Computed values

ZrTiSe4 [I-4m2] by DFT (LDA) → ρ 5.552 g/cm3, mean nearest-neighbour (NN) spacing 2.539 angstrom, cell length a 5.138 angstrom, c lattice constant 10.31 angstrom, average distance from the Se site to its 3 nearest neighbors 2.569 angstrom
HgSnSeTe [P4/mmm], on the lattice of PbSnSeTe by vdW-DF-cx → theoretical band-gap energy 0.00 eV
Ag2MnSnS4 [I-42m], -1% biaxial strain in the (001) plane by DFT-PBEsol → perpendicular strain ε⊥ along the (001) normal 1.428 %
FeCuGaAl [P4mm], at 8 GPa by DFT-PBE → average DOS within approximately ±0.2 eV of the Fermi level 0.426 states/eV per atom, Fermi-surface average of vF 4.480 10⁵ m/s
K3NaS2O8 [P-3m1] by DFT-PBEsol (remark: doubtful) → hole effective mass mh* harmonically averaged over directions 4.415 mₑ
Ruddlesden-Popper distrontium stannate [I4/mmm], +2% biaxial strain in the (100) plane, other dimensions held by DFT-PBEsol → electron band mass 0.34 mₑ
WSeTe [P-6m2], on the lattice of ReSeTe by rev-vdW-DF2 → mean nearest-neighbour (NN) spacing 2.649 angstrom, average distance from the W site to its 6 nearest neighbors 2.649 angstrom
TiMoN [I-4m2], -1% uniaxial strain along [001] by DFT (LDA) → average DOS within approximately ±0.2 eV of the Fermi level 0.502 states/eV per atom, strain-induced change in total energy 0.940 meV atom⁻¹, uniaxial stress (tension positive) -2.632 GPa
tetragonal BaTiO3 [P4mm], at 2 GPa by DFT-PBEsol → dilatation ΔV/V -1.437 %
HfPtS4 [P2/m] by PBE+D3(BJ) → theoretical minimum vertical band gap 0.917 eV
NaClF2 [R-3m] by DFT-PBEsol → volume 15.8 Å3/atom
MnCoPt3Pd3 [P-4m2], -2.4% uniaxial strain along [001] by PET-OMat-S (machine-learned potential) → strain-induced change in total energy 2.944 meV atom⁻¹, uniaxial stress (tension positive) -2.643 GPa
Al6P5As [C222] by PET-OMAD-S (machine-learned potential) → lowest zone-center optical phonon frequency (negative if imaginary) 103.6 cm⁻¹
FeCoSn2 [P21] by DFT-PBEsol → average DOS within approximately ±0.2 eV of the Fermi level 0.677 states/eV per atom, spin polarisation of the electronic states near the Fermi level -48.64 %, highest spin magnetic moment among all atomic sites 1.402 Bohr magnetons
Pt3Ag5 [Pm] by SevenNet-0 (machine-learned potential) → lowest zone-center optical phonon frequency (negative if imaginary) 43.43 cm⁻¹
ScGa2AlO6 [R3] by B3LYP → theoretical minimum vertical band gap 6.393 eV
B5N2As3 [Imm2], at 12 GPa by DFT-PBE → cell length a 3.022 angstrom, unit-cell parameter b 15.02 angstrom, c lattice constant 4.304 angstrom, ρ 5.218 g/cm3, mean nearest-neighbour (NN) spacing 1.726 angstrom, minimum first-shell distance around B 1.555 angstrom
ordered LiTa0.5Nb0.5O3 [R-3] by MACE-MPA-0 (machine-learned potential) → lowest zone-center optical phonon frequency (negative if imaginary) -115.8 cm⁻¹
rhombohedral antimony(III) iodide, at 2 GPa by PET-MAD-S 1.6+D3(BJ) (machine-learned potential) → volume 36.5 Å3/atom; vs lab value: SbI3 (R-3) at ambient pressure: volume = 42.20 Å³/atom (diffraction)
silicon(IV) oxide [C2/c], -3% uniaxial strain along [001] by DFT-PBE → distance from oxygen to the furthest atom in its first coordination sphere 1.629 angstrom
As2STe2, two-dimensional structure by DFT-PBE → lowest zone-center optical phonon frequency (negative if imaginary) -74.52 cm⁻¹
ordered Hg0.25Mg0.75S0.75Se0.25 [P3m1] by DFT-PBEsol → ρ 3.858 g/cm3, mean nearest-neighbour (NN) spacing 2.478 angstrom, cell length a 4.110 angstrom, c lattice constant 13.20 angstrom, average distance from the Mg site to its 4 nearest neighbors 2.493 angstrom
yttrium monoaluminate [R-3c] by DFT-PBEsol (remark: doubtful) → low-frequency dielectric constant 56.5; vs lab value: YAlO3 (phase not stated): static permittivity = 16 (77 K, at 10 GHz)
CsRbPdBr5F [Imm2] by DFT-PBEsol → electron band mass 0.62 mₑ
CsMgF3 [Pm-3m], +2.4% biaxial strain in the (001) plane, other dimensions held by HSE06@PBE → theoretical band-gap energy 8.80 eV
α-quartz germanium(IV) oxide by rigid-ion Morse (force field) → GH 21.46 GPa, Hill-averaged Young's modulus 36.71 GPa, c11 49.31 GPa, c12 -11.44 GPa, c13 -6.58 GPa, c33 36.44 GPa; vs lab value: C11 = 64 GPa (single crystal, Brillouin scattering), C12 = 25.1 GPa (single crystal, Brillouin scattering), C13 = 32 GPa (single crystal, Brillouin scattering), C33 = 118 GPa (single crystal, Brillouin scattering); GeO2 (amorphous): shear modulus = 18 GPa; GeO2 (amorphous, glass): Young's modulus = 43.3 GPa
Sr2HfSnO6 [I4/m] by SCAN → electron band mass 0.39 mₑ
TiIrO4 [Cmmm] by PW91 (remark: without LO-TO splitting) → highest-frequency Γ mode without LO–TO splitting 749 cm⁻¹
In2AlAs3 [P3m1] by DFT-r2SCAN → lowest zone-center optical phonon frequency (negative if imaginary) 41.88 cm⁻¹
ZrSiC2 [P63mc] by PET-OMat-S (machine-learned potential) → lowest zone-center optical phonon frequency (negative if imaginary) 62.47 cm⁻¹
glaserite-type K1.5Na0.5CrO4, +2% biaxial strain in the (10-10) plane by DFT-PBEsol → c lattice constant 7.635 angstrom, ρ 2.744 g/cm3, mean nearest-neighbour (NN) spacing 1.919 angstrom, minimum first-shell distance around Cr 1.630 angstrom, distance from chromium to the furthest atom in its first coordination sphere 1.656 angstrom, perpendicular strain ε⊥ along the (10-10) normal -1.479 %; vs lab value: unstrained K1.5Na0.5CrO4 (P-3m1): a = 5.858, c = 7.523 Å; unstrained K1.5Na0.5CrO4 (hexagonal, P-3m1): density = 2.767 g/cm³
In3Ga2Al2As7 [R3m], -0.5% biaxial strain in the (0001) plane by DFT-PBEsol → cell length a 4.116 angstrom, c lattice constant 71.23 angstrom, ρ 5.063 g/cm3, mean nearest-neighbour (NN) spacing 2.494 angstrom, minimum first-shell distance around Ga 2.445 angstrom, distance from gallium to the furthest atom in its first coordination sphere 2.500 angstrom